ScAgMo2O8 (space group P-3m1) was studied in r²SCAN, where its calculated bandgap energy equals 3.2 eV.
BiTlNaCs (space group R3m) was studied in r²SCAN, where its calculated bandgap energy equals 0.7 eV.
Within HSE06, In4AlP3Bi2 (space group I-4m2) is found to have a calculated bandgap energy of 0.0 eV.
Ga3In2P2Sb3 (space group R3m) was studied in GAM, where its calculated bandgap energy equals 0.0 eV.
In experiments on C24H12 (P21/c), the optical gap is 2.8 eV (film, 100 nm, electron energy-loss spectroscopy). Within HSE06+D3(BJ), C24H12 (space group P21/c) (at 1 GPa) is found to have a calculated bandgap energy of 2.9 eV.
In the lab, SnAg3 (Pmmn) shows a band gap of 0 eV (a metal, no gap). Within HSE12s, SnAg3 (space group P63/mmc) is found to have a calculated bandgap energy of 0.0 eV.
Within PBEsol, Rb2AgTlF6 (space group Fm-3m) is found to have a calculated bandgap energy of 0.2 eV.
Ir3Ge4 (space group R-3m) was studied in PBEsol, where its calculated bandgap energy equals 0.0 eV.
Mg2Pb3S3Se2 (space group Imm2) was studied in HSE06, where its calculated bandgap energy equals 1.1 eV.
Measurements on unstrained CuYO2 (phase not stated) find an optical gap of 3.5 eV. 2H-CuYO2 ((0001) biaxial strain, ε = -4.5%) was studied in HSE06, where its calculated bandgap energy equals 4.0 eV.
MoVB3 (space group Amm2) (56% unlike-species pairs, Amm2 ordering) was studied in HSE06, where its calculated bandgap energy equals 0.0 eV.
Sn2VTiS8 (space group P2/m) ((001) biaxial strain, ε = +2%) was studied in PBEsol+DMFT, where its calculated bandgap energy equals 0.0 eV.
InSiS3 (space group P-31m) (under uniaxial strain of +3% in the [1-100] direction, other dimensions fixed) was studied in HSE06+D3, where its calculated bandgap energy equals 2.1 eV.
Zn4O3Se (space group I-42m) was studied in HSE06, where its calculated bandgap energy equals 1.9 eV.
Within PBEsol+DMFT, LiMgPdSn-type CoFeCrGe ((001) biaxial strain, ε = +0.8%) is found to have a calculated bandgap energy of 0.0 eV.
LaMg2Ba (space group Fm-3m) (same cell size and shape as CaMg2La) was studied in PBEsol+SOC, where its calculated bandgap energy equals 0.0 eV.
Within HSE06, tungsten oxytetrabromide (space group I4) ((001) biaxial strain, ε = -2.25%) is found to have a calculated bandgap energy of 1.7 eV.
Within HSE06, InGa2Al2P5 (space group I-4m2) is found to have a calculated bandgap energy of 2.1 eV.
Within LDA, VMo8 (space group I4/mmm) (+2.4% biaxial strain in the (001) plane, other dimensions held) is found to have a calculated bandgap energy of 0.0 eV.
Within r²SCAN, BaP3 (space group P21/c) is found to have a calculated bandgap energy of 1.7 eV.
As measured, MoSe2 (R3m) has an optical gap of 1.54 eV (nanostructure, 1 layer, photoluminescence). Within HSE12, 3R-MoSe2 (space group R3m) (-1% uniaxial strain along [0001]) is found to have a calculated bandgap energy of 1.6 eV.
Within HSE06, cubic double perovskite lead scandium tantalate is found to have a calculated bandgap energy of 3.7 eV.
Within r²SCAN, Zn5MgSe6 (space group P-62m) is found to have a calculated bandgap energy of 0.7 eV.
Within r2SCAN+D3(BJ), TiAsSe4 (space group P2/m) is found to have a calculated bandgap energy of 0.0 eV.